DFT results

Compound, Space group, System, experiment, Method, Remark, Result
monoclinic SrBi2O4, "C2/m, no. 12", -, -, r²SCAN+rVV10, -, heat of formation -1.90 eV/atom
cubic V3Al2C, "P4132, no. 213", -, -, r²SCAN, -, net magnetization 0.00 μ_B/atom
BaWN3, P21/c, -, -, "r²SCAN, without spin-orbit coupling, over all directions", -, average electron effective mass 0.97 mₑ
InNb3O9, P21, -, -, r²SCAN+rVV10, -, "calculated smallest direct band-gap energy Eg,dir 3.37 eV"
CoTiO3, R-3, -, -, r²SCAN+U, -, modulus of rigidity 77 GPa; modulus of elasticity in tension 204 GPa
tetragonal HoFe2B2, "I4/mmm, no. 139", -, -, r²SCAN+rVV10, -, mass per unit volume 8.65 g/cm^3; energy relative to competing phases 35 meV atom⁻¹; DOS at the Fermi level 0.28 per eV per atom
cubic Nb3Te, "Pm-3n, no. 223", (100) facet, -, r²SCAN, -, work function 3.75 eV
monoclinic Co8Pt3, "C2/m, no. 12", -, -, r²SCAN+rVV10, -, B0 228 GPa
monoclinic Ga8O5(BO4)(BO3)3, "Cm, no. 8", -, -, Boltzmann equation in r²SCAN, -, "relative coherence contribution to the lattice thermal conductivity at 300 K (BTE, r2SCAN) 7.96 %; max/min LTC anisotropy at 300 K (DFT-r2SCAN + BTE) 1.82; lowest directional κL at 300 K (r2SCAN, phonon BTE) 3.99 W/(m·K); average frequency-normalised phonon linewidth at 300 K (Boltzmann transport, r2SCAN) 1.55 %; directionally averaged lattice contribution to the thermal conductivity at 300 K (DFT, r2SCAN) 5.3 W/(m·K)"
cubic La2Pd2O7, "Fd-3m, no. 227", -, -, r²SCAN+rVV10, -, volume 13.1 Å³/atom
tetragonal SrPd2Zn2, "I4/mmm, no. 139", -, -, r²SCAN, -, modulus of rigidity 22 GPa; modulus of elasticity in tension 60 GPa
tetragonal AcOBr, "P4/nmm, no. 129", -, -, Boltzmann equation in r²SCAN, -, "relative coherence contribution to the lattice thermal conductivity at 300 K (BTE, r2SCAN) 2.05 %; maximum-to-minimum directional phonon thermal conductivity ratio at 300 K from vdW-corrected r²SCAN 4.32; κ_lat along the lowest-conductivity axis (T = 300 K, r2SCAN+rVV10) 1.54 W/(m·K); r2SCAN+vdW average phonon linewidth-to-frequency ratio at 300 K 1.22 %; directionally averaged κL at 300 K (r2SCAN, with vdW corrections for layers and chains) 4.96 W/(m·K)"
rhombohedral Hf2ZrCo9, "R-3m, no. 166", -, -, r²SCAN+DMFT at 600 K with a fixed double counting, with mostly assumed scattering, paramagnetic-state electron thermal conductivity at 600 K from dynamical mean-field theory 18.7 W/(m·K)
orthorhombic CsZnScS3, "Cmcm, no. 63", -, -, r²SCAN+rVV10, -, heat of formation -1.70 eV/atom
spinel Cu2GeO4, "I41/amd, no. 141", -, -, r²SCAN+U with independent particles and r²SCAN+U's gap, -, high-frequency dielectric constant ε∞ in the independent-particle approximation 4.74; absorption coefficient at 589 nm 0.00 per μm
triclinic Li2CuW2O8, "P-1, no. 2", -, volume 10.64 Å³/atom (diffraction), r²SCAN+U, -, volume 10.7 Å³/atom
tetragonal Ti4CoAg, "P4/mmm, no. 123", -, -, r²SCAN, -, modulus of rigidity 65 GPa; modulus of elasticity in tension 166 GPa
cubic Sc4Os7Ge6, "Im-3m, no. 229", -, -, r²SCAN, -, modulus of rigidity 91 GPa; modulus of elasticity in tension 237 GPa
orthorhombic KSc2F7, "Cmmm, no. 65", (100) facet, -, r²SCAN, -, surface formation energy 0.38 J m-2
monoclinic SiS2, "P21/c, no. 14", gap: HSE06, -, the Bethe-Salpeter equation (on r²SCAN's bands), -, S1 exciton binding energy (BSE) 0.683 eV; E(first non-dark singlet) − E(S1) 69 meV
Ti3Tc, Immm, -, -, "r²SCAN, from the optical spectrum", -, Drude plasma frequency 3.98 eV
tetragonal BeCdSn2P4, "I-4, no. 82", -, -, HSE06, -, volume 22.4 Å³/atom
alpha-Si3N4, -, "temperature: 300, grain: 20", thermal conductivity 59 W/(m K) (300 K), Boltzmann equation in PBEsol, -, "mean κL at 300 K (BTE, PBEsol) 119.79 W/(m·K); lattice thermal conductivity along the least conductive direction at 300 K (BTE, PBEsol) 108.34 W/(m·K); κL,max/κL,min at 300 K from the PBEsol phonon BTE 1.32; mean frequency-normalised phonon broadening at 300 K from Boltzmann transport with the PBEsol functional 0.21 %; fraction of lattice thermal conductivity due to wave-like tunneling at 300 K from the Boltzmann transport equation with PBEsol 0.43 %; orientation-averaged lattice thermal conductivity κ_lat including grain-boundary scattering (d = 20 nm, T = 300 K, PBEsol-BTE) 11.76 W/(m·K)"
tetragonal Ba2CuS2Br2, "I4/mmm, no. 139", -, -, rev-vdW-DF2, -, net magnetization 0.00 μ_B/atom